formula & symmetry & system & method & remark & result & experimental value \\
\hline
tetragonal Bi$_2$CaS$_2$F$_4$ & No. 139 & - & HSE & - & theoretical bandgap energy 2.8 eV & - \\
Hf2AgN & P63/mmc & - & r²SCAN & - & density 12.42 g/cm³; formation energy with respect to competing phases 102 meV per atom; cohesive energy E$_c$ 6.07 eV atom⁻¹; DOS at E$_F$ 0.27 per eV per atom & - \\
orthorhombic intermetallic Mg$_8$Sn & No. 63 & - & r²SCAN & - & cell volume per atom 23 Å³/atom & - \\
rhombohedral intermetallic Th$_3$Pd$_4$ (02$\bar{2}$1) surface & No. 148 & - & r2SCAN+rVV10 & - & surface energy 1.6 J/m^2 & - \\
In3GeO6 & Cmc21 & (130) surface & r²SCAN & - & work function φ 5.5 eV & - \\
orthorhombic strontium samarium gallium oxide SrSmGa$_3$O$_7$ (131) surface & No. 35 & - & r²SCAN & - & surface energy 1.1 J/m^2 & - \\
hexagonal intermetallic PuCuAl & No. 189 & - & r²SCAN & - & total magnetic moment per atom 0.0 μB per atom & - \\
monoclinic yttrium scandium nitride YSc$_5$N$_6$ (131) surface & No. 12 & - & r²SCAN & - & E$_{vac}$ − E$_{VBM}$ 3.5 eV & - \\
hexagonal intermetallic HfCuGa (20$\bar{2}$3) surface & No. 194 & - & r²SCAN & - & surface energy 1.9 J/m^2 & - \\
triclinic In$_3$ZnAsSe$_4$ & No. 1 & - & r2SCAN+rVV10 & - & bulk modulus 37 GPa & - \\
rhombohedral Zr$_4$C$_3$N & No. 166 & - & GGA-PBEsol & - & bulk modulus 243 GPa & - \\
C-type Gd$_2$O$_3$ & - & - & r²SCAN & - & shear modulus 59 GPa; modulus of elasticity 155 GPa & shear modulus 55 GPa (cubic, 293 K), Young's modulus 124 GPa (293 K) \\
monoclinic Ga$_5$As$_3$Te$_3$ & No. 7 & - & r²SCAN & - & cell volume per atom 26 Å³/atom & - \\
cubic intermetallic Ti$_2$TcAl & No. 225 & - & r²SCAN & - & total magnetic moment per atom 0.0 μB per atom & - \\
KNaBi2Ti4O12 & Amm2 & - & r²SCAN & - & total magnetic moment per atom 0.0 μB per atom & - \\
orthorhombic Rb$_5$O$_2$F & No. 63 & - & HSE & - & theoretical E$_g$^dir 1.42 eV & - \\
TlGa28Al3O48 & P1 & - & r2SCANh & - & cell volume per atom 10 Å³/atom & - \\
Sc4HfN4 & I4/m & - & LDA & - & density 6.26 g/cm³; formation energy with respect to competing phases 33 meV per atom; DOS at E$_F$ 0.28 per eV per atom & - \\
L21 GaTiFe$_2$ (210) surface & - & - & r²SCAN & perhaps lowered by a distortion & surface energy 1.9 J/m^2 & - \\
Cd2ZnTe3 & Cc & - & r²SCAN & - & density 5.67 g/cm³; formation energy with respect to competing phases 5 meV per atom; cohesive energy E$_c$ 2.30 eV atom⁻¹ & - \\
orthorhombic platinum hafnium selenide Pt$_{15}$HfSe$_{16}$ & No. 42 & - & HSE & - & theoretical bandgap energy 0.0 eV & - \\
monoclinic rubidium titanium oxide Rb$_2$Ti$_2$O$_5$ & No. 12 & - & r²SCAN & - & shear modulus 34 GPa; modulus of elasticity 87 GPa & - \\
hexagonal Ti$_3$Se$_3$S (10$\bar{1}$1) surface & No. 176 & - & r²SCAN & - & work function φ 4.7 eV & - \\
rhombohedral SiTe & No. 160 & - & r²SCAN & - & shear modulus 36 GPa; modulus of elasticity 82 GPa & - \\
tetragonal Cd$_3$Hg$_2$SeS$_4$ & No. 119 & - & r2SCAN+rVV10 & - & density 6.06 g/cm³; formation energy with respect to competing phases 20 meV per atom; cohesive energy E$_c$ 2.60 eV atom⁻¹ & - \\
monoclinic yttrium cobalt silicide Y$_2$Co$_3$Si$_5$ & No. 15 & - & r²SCAN & - & density 5.62 g/cm³; formation energy with respect to competing phases -8 meV per atom; cohesive energy E$_c$ 5.28 eV atom⁻¹; DOS at E$_F$ 0.39 per eV per atom & - \\
orthorhombic calcium gallium oxide Ca$_2$Ga$_2$O$_5$ & No. 46 & - & HSE & - & theoretical bandgap energy 4.0 eV & - \\
monoclinic Ca$_5$Si$_2$N$_6$ & No. 12 & substitutional O on the N site (O$_{N}$) & the study of a defect (r2SCAN+rVV10, against HSE06's band edges, with one trapped carrier's self-interaction removed) & - & energy of formation of the defect with the Fermi energy at the gap centre, in the growth limit that favours it 0.62 eV & - \\
orthorhombic intermetallic Ba$_3$Sn$_5$ (221) surface & No. 63 & - & GGA-PBEsol & - & work function φ 2.7 eV & - \\
tetragonal intermetallic TaNb$_7$ & No. 139 & - & r²SCAN & - & cell volume per atom 18 Å³/atom & - \\
hydrophilite (CaCl$_2$) & - & - & r²SCAN & - & ΔH$_f$ -2.7 eV atom⁻¹ & formation enthalpy -795.1 kJ/mol, or -2.747 eV/atom (298 K, Kubaschewski thermochemical tables) \\
monoclinic Cu$_2$GaO$_5$B & No. 14 & - & r²SCAN & - & maximum local magnetic moment 0.69 Bohr magnetons; magnetisation μ$_{0M}$ 0.00 T; energy change from FM to the most stable non-FM ordering -3.3 meV per magnetic atom & - \\